Simulation summary

G0W0 from r2SCAN, with spin-orbit coupling where it matters, averaged at 300 K, over all directions run on Ca4Bi2O in I4/mmm finished: ⟨mh*⟩ (G₀W₀) = 0.308 m0
r2SCAN run on Ti₅Ge₂Sb₂ in No. 64 finished: modulus of rigidity = 51 GPa, modulus of elasticity = 133 GPa
r2SCAN run on Sc2AlB2 in Cmmm finished: net magnetic moment μ = 0.0 Bohr magnetons per atom
r2SCAN run on ScHfSi2 in Amm2 finished: average volume per atom = 17 A^3/atom
r2SCAN, from the optical spectrum run on ordered Zr₀.₅Ti₀.₅Pt₃ in No. 194 finished: ħω_p (Drude) = 1.78 eV
r2SCAN run on ordered Hg₀.₂₅Zn₀.₇₅Te in No. 121, temperature: 300 finished: lattice contribution to the c-axis thermal conductivity at 300 K from Boltzmann transport theory at the r2SCAN level = 2.64 W/mK
r2SCAN run on Ta₂Ir₆B in No. 225 finished: modulus of rigidity = 132 GPa, modulus of elasticity = 349 GPa
r2SCAN+rVV10 run on YInS₃ in No. 11 finished: enthalpy of formation = -1.5 eV atom⁻¹
r2SCAN, for the best-conducting or the mean polarisation run on TiCuIn in No. 194 (remark: above a zero of ε1 at 2.62 eV that is too damped to count) finished: lowest plasmon energy for the electric field along the most conductive direction or averaged over directions = 13.89 eV
r2SCAN, harmonic run on Ag2ZnSiSe2S2 in C2, element: Zn finished: one-dimensional root-mean-square displacement of zinc at 298 K from r2SCAN = 0.133 angstrom
Boltzmann equation in r2SCAN, with Ta's mass set to 92.9 run on wolframite indium orthotantalate in No. 13, temperature: 300, mass of: Ta, mass: 92.9 finished: orientation-averaged phonon thermal conductivity at 300 K from the Boltzmann transport equation using r²SCAN and a modified mass for one element = 12.25 W/mK, phonon thermal conductivity κph in the highest-κ direction at 300 K, from the Boltzmann equation with r2SCAN and a modified mass for one element = 15.21 W/mK, minimum over directions of the lattice thermal conductivity κl at 300 K from r2SCAN Boltzmann transport with mass substitution on one element = 9.08 W/mK, κL,max/κL,min at 300 K (r²SCAN, BTE, mass of one element modified) = 1.67, isotopically pure average lattice thermal conductivity at 300 K (r2SCAN, BTE, one element's mass changed) = 12.26 W/mK, mean relative phonon linewidth at 300 K (BTE, r2SCAN, one element's mass changed) = 1.45 %
r2SCAN+rVV10 run on Rb₃V₅O₁₄ in No. 157 finished: mass density = 3.65 g cm⁻³, energy relative to competing phases = -10 meV atom⁻¹, cohesive energy of the solid = 5.63 eV atom⁻¹
r2SCANh run on barium metaniobate in No. 20 finished: average volume per atom = 14 A^3/atom [experiment: volume 13.76 Å³/atom (diffraction)]
r2SCAN run on LaHg2 in P6/mmm finished: average volume per atom = 27 A^3/atom [experiment: volume 25.83 Å³/atom (diffraction)]
r2SCAN+rVV10 run on Ga₂Al₂SnSb₂Se in No. 42 finished: mass density = 4.75 g cm⁻³, energy relative to competing phases = 80 meV atom⁻¹, cohesive energy of the solid = 3.41 eV atom⁻¹
r2SCAN run on Sn4TeS3 in Pm finished: net magnetic moment μ = 0.0 Bohr magnetons per atom
r2SCAN run on Ba₄Pt₃O₉ in No. 1 finished: average volume per atom = 16 A^3/atom
r2SCAN run on wurtzite-stannite Cu₂HgSiS₄, (120) surface finished: surface energy = 0.2 J/m2
r2SCAN run on TiO(SO4) in C2/c finished: aa component of the lattice thermal conductivity tensor at 300 K (BTE with r2SCAN force constants) = 2.79 W/mK, b-axis κl at T = 300 K obtained by solving the BTE with the r²SCAN functional = 2.01 W/mK, lattice contribution to the c-axis thermal conductivity at 300 K from Boltzmann transport theory at the r2SCAN level = 2.92 W/mK, thermal-conductivity-weighted median phonon mean free path at 300 K from r2SCAN BTE calculations = 6.2 nm, isotope-pure κph at T = 300 K, averaged over directions (BTE, r2SCAN) = 2.58 W/mK, four-phonon scattering fraction for heat-carrying modes at 300 K from the Boltzmann transport equation with r2SCAN = 23.8 %
r2SCAN+U run on 12R-Rb2LiFeF6 in R-3m (remark: the magnetic order is undecided) finished: maximum local magnetic moment = 4.10 μ_B, magnetic polarization J = 0.00 T, energy of the lowest non-ferromagnetic order relative to the ferromagnetic state = 0.0 meV per magnetic atom
r2SCAN+rVV10 run on CuSn₂Sb₃ in No. 156, (112̄0) surface finished: work function φ = 4.4 eV
HSE06 run on Gd₃GaO₆ in No. 36 finished: calculated Eg^dir = 5.43 eV
HSE06 with spin-orbit coupling run on chalcopyrite lithium aluminum ditelluride finished: Eg,dir − Eg (HSE06+SOC) = 0.00 eV, HSE06 band gap reduction due to spin-orbit coupling = 0.24 eV
r2SCAN run on Ho₂V₂C₃ in No. 12 finished: mass density = 7.96 g cm⁻³, energy relative to competing phases = 21 meV atom⁻¹, electronic density of states at the Fermi level N(EF) = 0.41 per eV per atom